SCAN predicts that cubic GaB3P4 (P-43m) has an elastic stiffness constant C44 of 141.0 GPa, a ν (Hill average) of 0.140, an empirically estimated Vickers hardness of 18.14 GPa, a speed of sound (longitudinal, polycrystalline) of 9.110 km/s, an isotropic aggregate VS of 5.893 km/s and a Debye temperature ΘD from the average sound velocity of 807.2 K.
PET-OMAD-S (machine-learned potential) predicts that A15 Cr3Ge (-2% (001) biaxial strain) has an atomic volume of 11.3 A^3/atom.
DFT-PBE predicts that B2 CoFe (12 GPa) has a net magnetic moment μ of 2.25 Bohr magnetons per atom. In the lab, CoFe (Pm-3m) at ambient pressure shows a saturation moment per atom of 2.4 μB (nearly complete atomic order).
DFT-PBE gives monoclinic NiFe (C2/m) (+1.5% uniaxial strain parallel to [010]) a maximum distance from Fe to its first-shell neighbors of 2.562 Å and an average strain perpendicular to the loading direction of -0.425 %.
DFT-PBEsol predicts that tetragonal Cu6TaVSe8 (P-4m2) (-2% (001) biaxial strain) has an a of 7.704 Å, a c of 5.613 Å, a theoretical density of 6.206 g/cm3, an average nearest-neighbor distance ⟨dNN⟩ of 2.380 Å, a minimum first-shell coordination distance d_min of Cu of 2.358 Å and a maximum distance from Cu to its first-shell neighbors of 2.415 Å.
RPBE gives trigonal MoIr (P-3m1) an E_f of 0.10 eV per atom.
DFT-PBEsol predicts that orthorhombic FePd2Pt (Pmmm) (-0.8% uniaxial strain parallel to [010]) has an atomic volume of 14.1 A^3/atom.
PBEsol+SOC gives hexagonal Ni3Sb (P63/mmc) (under biaxial strain of +1.5% in the (0001) plane, other dimensions fixed) a theoretical bandgap energy of 0.00 eV.
PET-MAD-S 1.6 (machine-learned potential) predicts that rhombohedral Cd5S2SeTe2 (R3m) (-1.5% uniaxial strain parallel to [0001]) has an atomic volume of 29.6 A^3/atom.
DFT (LDA) predicts that tetragonal Na2TaNbO6 (P4/mmm) (+3.6% strain along [110], no Poisson relaxation) has a theoretical minimum direct energy gap of 1.967 eV.
DFT-PBE gives Ca5CdO6 (Cm) an electron effective mass of 0.43 mₑ.
DFT-r2SCAN gives trigonal Ge5C (P3m1) a theoretical density of 5.402 g/cm3, an average nearest-neighbor distance ⟨dNN⟩ of 2.226 Å, an a of 3.780 Å, a c of 9.320 Å and a ⟨d⟩ from the C site to its 4 NNs of 2.191 Å.
DFT-PBEsol gives hexagonal Ti6VSiC4 (P-6m2) an atomic volume of 11.9 A^3/atom.
PET-MAD-S 1.6+D3(BJ) (machine-learned potential) predicts that SrTiO3 (Amm2) (at 4.5 GPa) has an atomic volume of 11.5 A^3/atom. In experiments on SrTiO3 (Pm-3m) at ambient pressure, the volume is 11.91 Å³/atom (diffraction).
DFT-PBE gives cubic lithium antimonide (fixed Li3Bi cell) a G_VRH of 20.13 GPa, an aggregate Young's modulus Y (VRH) of 47.30 GPa, an elastic stiffness constant C11 of 34.12 GPa, an elastic stiffness constant C12 of 19.32 GPa and an elastic stiffness constant C44 of 38.25 GPa.
DFT-PBE gives trigonal MnNbP2 (P-3m1) (1.5 GPa) a DOS near EF (about ±0.2 eV) of 0.570 states/eV per atom, an average Fermi velocity of 3.092 10⁵ m/s, an electron spin polarization in an energy window around EF of -10.56 % and a maximum local spin moment of 2.004 μ_B.